DFT results

Nb$_4$WMo$_3$ in No. 139, ordered I4/mmm structure with 50% unlike-atom pairs
functional: PET-MAD-S 1.6 (machine-learned potential)
bulk modulus: 150 GPa

WCo$_2$Ni in No. 123, uniaxial strain ε = +2.4% along [001]
functional: DFT-LDA
average Fermi velocity: 2.396 10⁵ m/s

C$_{14}$H$_9$I in No. 62, at 1.5 gigapascals
functional: r2SCAN+D4+SOC
mean atomic volume: 10.2 Å3/atom
observed: C14H9I (Pnma) at ambient pressure: volume 11.48 Å³/atom (293 K, diffraction)

Mn8V3CrIr4 in Pm-3m, on the lattice of Ti8V3CrIr4
functional: r2SCAN meta-GGA
remark: doubtful
mean nearest-neighbor separation: 2.663 Å
mean distance between the manganese site and the 8 closest atoms: 2.685 Å

C$_{12}$H$_4$F$_4$Cl$_2$Se$_2$ in No. 2, uniaxial strain ε = -1% along [010]
functional: r2SCAN+D3(BJ)
mean atomic volume: 13.3 Å3/atom

IrNi$_3$Au$_6$Al$_2$ in No. 156
functional: DFT (PBEsol)
DOS within ~0.4 eV of E$_F$: 0.672 states/eV per atom

Mn3PdNi4 in I4/mmm
functional: DFT (PBEsol)
formation energy from the elements: -0.01 eV per atom

HfRu$_2$Cu in No. 123, at 8 gigapascals
functional: r2SCAN meta-GGA
unit-cell edge length a: 3.873 Å
c: 3.755 Å
density: 13.09 g/cm3
mean nearest-neighbor separation: 2.697 Å
shortest Ru–neighbor distance in the first coordination shell: 2.697 Å
distance from ruthenium to the furthest atom in its first coordination sphere: 2.739 Å

Ag2PdO2 in Immm, -2% biaxial strain in the (010) plane
functional: r2SCAN meta-GGA
mean atomic volume: 13.3 Å3/atom
observed: unstrained Ag2PdO2 (Immm): volume 13.56 Å³/atom (diffraction)

Cs$_3$InF$_4$ in No. 160
functional: AM05
electron effective mass m*: 0.67 m_0

Rb$_2$NaSbO$_4$ in No. 82
functional: DFT (PBEsol)
formation energy from the elements: -1.61 eV per atom

γ-PbGe$_4$O$_9$, uniaxial strain ε = +2.4% along [100]
functional: DFT (PBEsol)
electron effective mass m*: 1.41 m_0

Ba$_4$Pt$_2$AuZn in No. 187, +2.4% equibiaxial strain in (11$\bar{2}$0)
functional: r2SCAN meta-GGA
unit-cell edge length a: 4.729 Å
c: 17.16 Å
density: 6.139 g/cm3
mean nearest-neighbor separation: 3.005 Å
shortest Au–neighbor distance in the first coordination shell: 2.700 Å
distance from gold to the furthest atom in its first coordination sphere: 2.703 Å

Sn$_3$SiC in No. 46, at 2 gigapascals
functional: r2SCAN meta-GGA
remark: doubtful
DOS within ~0.2 eV of E$_F$: 0.285 states/eV per atom

Zr$_4$NiGaN$_2$ in No. 187, -0.75% equibiaxial strain in (0001)
functional: r2SCAN meta-GGA
DOS within ~0.2 eV of E$_F$: 0.683 states/eV per atom
strain energy per atom: 1.185 meV atom⁻¹
avg. in-plane stress (+ = tension): -1.848 GPa

TiAgZn$_6$ in No. 123
functional: r2SCAN meta-GGA
mean atomic volume: 14.8 Å3/atom